DFT results

DFT-LDA run on AuSn2In intermetallic (space group P4/mmm) finished: atomic volume = 22.7 A^3/atom
r2SCAN meta-GGA run on CoIn4 intermetallic (space group I4/mmm) finished: atomic volume = 22.8 A^3/atom
mBEEF run on MoPt2Cu intermetallic (space group Pmmm) finished: atomic volume = 13.9 A^3/atom
DFT-LDA run on Al2B (aluminum boride) (space group P-3m1) finished: atomic volume = 12.3 A^3/atom
HSE06 hybrid DFT run on ScGa intermetallic (space group Cmcm) finished: atomic volume = 20.1 A^3/atom [lab value: volume = 19.98 Å³/atom (diffraction)]
HISS run on RhNi2Zn3 intermetallic (space group P4/mmm) finished: atomic volume = 12.2 A^3/atom
r2SCAN meta-GGA run on PbSnSSe (space group C2/m) finished: atomic volume = 27.0 A^3/atom
AM05 run on Ba2ZrSnO6 (space group Fm-3m) finished: atomic volume = 14.3 A^3/atom
PET-OMat-S (machine-learned potential) run on K2LiIrBr6 (potassium lithium iridium bromide) (space group P-3m1) finished: atomic volume = 32.1 A^3/atom
SevenNet-0 (machine-learned potential) run on TiTaC2 (space group R3m) finished: atomic volume = 10.9 A^3/atom
HISS run on Ti6InSn intermetallic (space group P-6m2) finished: atomic volume = 17.5 A^3/atom
PET-OMAD-S+D3(BJ) (machine-learned potential) run on Ba2La4SO7 (space group R3m), under biaxial strain of +4.5% in the (0001) plane finished: atomic volume = 21.3 A^3/atom
MACE-MPA-0 (machine-learned potential) run on Mg2CdZn3Se6 (space group P3m1) finished: atomic volume = 20.5 A^3/atom
vdW-DF3-opt2 run on MgNi3S4 (magnesium nickel sulfide) (space group P-43m) finished: atomic volume = 16.7 A^3/atom
r2SCAN meta-GGA run on GaAl5N5Sb (space group R3) finished: atomic volume = 12.8 A^3/atom
DFT-LDA run on Sr3AsClBr2 (space group P4/mmm) finished: atomic volume = 31.8 A^3/atom
HSE06 hybrid DFT run on TaB2 (space group R-3m) finished: atomic volume = 10.4 A^3/atom [lab value: TaB2 (P6/mmm): volume = 8.81 Å³/atom (diffraction)]
vdW-DF2 run on Hg3Cd3SeTe5 (space group P3m1) finished: atomic volume = 39.2 A^3/atom
HISS run on Sr2Pd2Mn2SiGe3 (space group C2) (remark: doubtful) finished: atomic volume = 20.0 A^3/atom
r2SCAN meta-GGA run on InAl4P5 (space group R3m) finished: atomic volume = 21.5 A^3/atom
r2SCAN meta-GGA run on Cu3Au-type Mn3Ge, under biaxial strain of -2% in the (001) plane finished: atomic volume = 13.2 A^3/atom
SOGGA run on Ni2Ga2Al intermetallic (space group P-3m1), under biaxial strain of +0.5% in the (0001) plane finished: atomic volume = 13.4 A^3/atom
PET-OMat-S (machine-learned potential) run on rock-salt MgTe, P = 0.5 GPa finished: atomic volume = 26.4 A^3/atom [lab value: MgTe (P63mc) at ambient pressure: volume = 32.42 Å³/atom (diffraction)]
DFT (PBEsol) run on VTiB2 (vanadium titanium boride) (space group Amm2), P = 10 GPa finished: atomic volume = 9.2 A^3/atom